DFT results

When ClO3ScSr2 (space group #129) (-1.5% uniaxial strain along [110]) is calculated with SevenNet-l3i5+D3(BJ) (machine-learned potential), the strain-induced change in total energy is 1.797 meV/atom and the σ (uniaxial, tension positive) is -2.303 GPa.

We ran HSE06 hybrid DFT on CoKSe2 (space group #160) and found that its E_form is -0.71 eV per atom.

We ran DFT (PBEsol) on BTeTi2 (space group #166) (remark: without LO-TO splitting) and found that its highest-frequency Γ mode without LO–TO splitting is 555 cm⁻¹.

We ran DFT (PBEsol) on Zn3CdSSe2Te (space group P1) (+0.8% uniaxial strain along [001]) and found that its softest optical mode frequency at q = 0 (negative if unstable) is 56.66 cm⁻¹.

We ran HSE06 hybrid DFT on Mo3TaW2 (space group #99) and found that its average volume per atom is 15.9 Å3/atom.

Measurements on AlNSc3 (cubic, Pm-3m) find a Young's modulus of 249 GPa. We ran MACE-MPA-0 (machine-learned potential) on AlNSc3 (space group #65) and found that its G_VRH is 62.58 GPa, its Young's modulus (Voigt–Reuss–Hill average) is 152.9 GPa, its Poisson's ratio (Voigt–Reuss–Hill average) is 0.222, its polycrystalline longitudinal sound velocity is 7.198 km/s, its S-wave velocity of the polycrystalline material is 4.303 km/s and its Debye temperature from elastic wave velocities is 548.4 K.

When PtS2Te2Ti (space group #156) is calculated with DFT-LDA (remark: doubtful: it includes the strain energy of another functional's geometry), the E_form is -0.75 eV per atom.

We ran PET-MAD-S 1.6 (machine-learned potential) on AgC2InZr4 (space group #187) and found that its G_VRH is 53.79 GPa, its Young's modulus (Voigt–Reuss–Hill average) is 138.6 GPa, its elastic constant C11 is 214.9 GPa, its elastic constant C12 is 61.24 GPa, its elastic constant C13 is 59.10 GPa and its elastic constant C33 is 193.0 GPa.

When AlCdCuSe3 (space group #8) is calculated with PET-MAD-S 1.6 (machine-learned potential) (remark: without LO-TO splitting), the highest-frequency Γ mode without LO–TO splitting is 369 cm⁻¹.

When Hg4SSeTe2 (space group I-42m) is calculated with Stillinger-Weber (force field), the elastic constant C44 is 20.96 GPa, the Poisson's ratio (Voigt–Reuss–Hill average) is 0.348, the polycrystalline longitudinal sound velocity is 2.965 km/s, the S-wave velocity of the polycrystalline material is 1.432 km/s and the Debye temperature from elastic wave velocities is 154.2 K.

We ran DFT-LDA on C6V5Zr (space group #123) and found that its density of states N(E) averaged over approximately E_F ± 0.4 eV is 0.563 states/eV per atom.

We ran LAK on AsCTi2 (space group #194) and found that its average volume per atom is 13.6 Å3/atom.

Experimentally, N4Zr3 (cubic (c-N4Zr3), I-43d) has a band gap of 1.6 eV. When N4Zr3 (space group #12) is calculated with AM05, the computed direct band gap is 0.786 eV.

We ran r2SCAN+D4 on Na3TeF (space group Pm-3m) and found that its computed direct band gap is 3.330 eV.

We ran r2SCAN meta-GGA on HfV3C4 (space group Pm-3m) and found that its softest optical mode frequency at q = 0 (negative if unstable) is 171.4 cm⁻¹.

When MgAu2ZnAl (space group P3m1) is calculated with HSE06 hybrid DFT, the E_form is -0.42 eV per atom.

When unstrained GeO2 (rutile, P42/mnm) is measured, the band gap is 4.68 eV (10 K, optical absorption). We ran r2SCAN meta-GGA on β-cristobalite-type GeO2 (space group #122) (+3% biaxial strain in the (001) plane, other dimensions held) and found that its computed band gap is 4.39 eV.

We ran r2SCAN meta-GGA on HfV4W (space group #216) and found that its computed band gap is 0.00 eV.

In the lab, unstrained LaPtSn (Pnma) shows a volume of 23.63 Å³/atom (diffraction). We ran r2SCAN+rVV10 on LaPtSn (space group P-6m2) (-2.4% biaxial strain in the (11-20) plane) and found that its average volume per atom is 24.2 Å3/atom.

When S2TeY2 (space group #71) is calculated with DFT (PBEsol), the average volume per atom is 29.2 Å3/atom.

When Au2MgO2Se2Sr2 (space group #139) is calculated with AK13, the harmonic mean of the directional hole effective masses is 0.686 m_e.

We ran DFT (PBEsol) on Pb3S2Se (space group #71) and found that its softest optical mode frequency at q = 0 (negative if unstable) is 31.85 cm⁻¹, its lattice thermal conductivity (κ_xx + κ_yy + κ_zz)/3 at 300 K is 1.323 W/(m·K) and its mean phonon thermal conductivity κ_ph at 300 K, excluding phonon-isotope scattering is 1.326 W/(m·K).

When AlTi2Zr3 (space group #123) is calculated with PET-OMat-S (machine-learned potential), the average volume per atom is 20.1 Å3/atom.

We ran r2SCAN meta-GGA on InNb5 (space group #123) (remark: without LO-TO splitting) and found that its highest-frequency Γ mode without LO–TO splitting is 220 cm⁻¹.